Sr2BiTaO6 (R-3), +3% biaxial strain in the (0001) plane, other dimensions held
functional: DFT (PBEsol)
theoretical band gap: 2.25 eV

B4 magnesium oxide, at the lattice parameters of ZnO
functional: r2SCAN meta-GGA
theoretical band gap: 4.30 eV
observed: unstrained MgO (Fm-3m): band gap = 7.8 eV